Calculations on TaNb3As2P2 (Cm) (+0.5% biaxial strain in the (001) plane) with MACE-MPA-0 (machine-learned potential) yield a strain energy of 0.870 meV atom⁻¹ and a ⟨σ$_∥$⟩ (tension positive) of 1.673 GPa.
Calculations on In$_3$Ge$_2$ (R$\bar{3}$m, #166) with optB88-vdW yield a V/N of 25.4 Å^3/atom.
With rev-vdW-DF2, we obtain for VWS2Se2 (P3m1, No. 156) ((0001) biaxial strain, ε = -1.2%) an electronic density of states near the Fermi level (within about 0.2 eV) of 0.330 states/eV per atom, a spin polarization near E$_F$ of -24.31 %, a largest local magnetic moment (spin contribution) of 0.691 Bohr magnetons, a strain energy of 4.106 meV atom⁻¹ and a ⟨σ$_∥$⟩ (tension positive) of -2.826 GPa.
With SevenNet-0 (machine-learned potential), we obtain for beta-carborundum an energy difference ΔE with respect to the R3m phase of -665.5 meV atom⁻¹.
With AM05, we obtain for TiVSi$_4$ (F222, #22) an electronic density of states near the Fermi level (within about 0.2 eV) of 0.330 states/eV per atom.
With DFT-PBEsol, we obtain for Ge$_4$S$_5$TeSe$_2$ (Cm, #8) a heat of formation of -0.19 eV atom⁻¹.
With DFT-r2SCAN, we obtain for Ge$_2$STe (Cm, #8) (biaxial ε$_∥$ = +2%, (001) plane) (remark: doubtful: the gap is so narrow that the bands may be inverted) a hole effective mass (harmonic mean over directions) of 0.305 m₀.
Calculations on GaAl$_3$O$_6$ (Cm, #8) (uniaxial [001] strain of +1.6%) with DFT-PBEsol yield a V/N of 9.8 Å^3/atom.
With DFT-PBEsol, we obtain for Mg6As2BiSb (Aem2) (remark: doubtful: it includes the strain energy of another functional's geometry) a total energy with respect to the Fmm2-ordered phase of -14.69 meV atom⁻¹.
Calculations on L12 Fe3Al (Pm-3m) with DFT-PBEsol yield a heat of formation of -0.18 eV atom⁻¹. As measured, Fe3Al (Fm-3m) has a formation enthalpy of -78 kJ/mol (assessed experimental data).
With DFT-PBEsol, we obtain for Ti$_2$TaNbRu$_4$ (P4/mmm, #123) (biaxial ε$_∥$ = -1%, (001) plane) a calculated electronic band gap of 0.00 eV.
With DFT-r2SCAN, we obtain for 4H-germanium (ε$_{biax}$ = +2% in the (0001) plane, all other strains zero) (remark: without LO-TO splitting) a highest optical phonon frequency at Γ of 281 cm⁻¹. When unstrained Ge (diamond cubic, Fd-3m) is measured, the highest zone-centre phonon is 300.5 cm⁻¹ (300 K, micro-Raman spectroscopy).
With MACE-MPA-0 (machine-learned potential), we obtain for a sheet of TiSnS4 (+1.5% biaxial strain in its plane) (remark: without LO-TO splitting) a highest optical phonon frequency at Γ of 290 cm⁻¹.
With DFT-PBE, we obtain for Ti$_2$NbVSi$_8$ (C222, #21) a heat of formation of -0.53 eV atom⁻¹.
With DFT (LDA), we obtain for Ba$_2$ZrTiO$_6$ (P4/mmm, #123) a calculated minimum direct band gap of 2.182 eV.
With DFT (LDA), we obtain for a freestanding sheet of HfZrS$_4$ (biaxial strain ε$_∥$ = -2%) a conduction band minimum below the vacuum level of 5.59 eV.